Simulation summary

According to GW (G₀W₀@PBE), KBr3 (space group P-1) has a calculated band gap of 3.8 eV.
At the r2SCAN level, Rb2SeBr4I2 (space group No. 12) shows a mean distance from the Se site to its 6 nearest neighbours of 2.670 Å.
At the HSE06 level, Na4Br3I (space group No. 221) shows a hole mass (harmonic mean over directions) of 0.950 m_e.
According to DSH, In3GaP3As (space group No. 8) (-1.2% (001) biaxial strain) has a calculated smallest direct gap of 1.226 eV.
According to r2SCAN, RbLaF4 (space group No. 123) has a lattice constant a of 4.092 Å, a lattice constant c of 6.536 Å, a density of 4.558 g/cm³ and a mean distance to the nearest neighbour of 2.504 Å.
At the r2SCANh level, FeAsF6 (space group No. 148) (remark: not the ground state) shows a calculated band gap of 2.2 eV.
According to optB88-vdW, orthorhombic iridium monosilicide (remark: doubtful: it includes the strain energy of another functional's geometry) has an energy of formation of -0.6 eV per atom. As measured, it has a formation enthalpy of -129 kJ/mol.
According to AM05, TaTiMo3 (space group No. 107) has a volume of 16 Å³ per atom.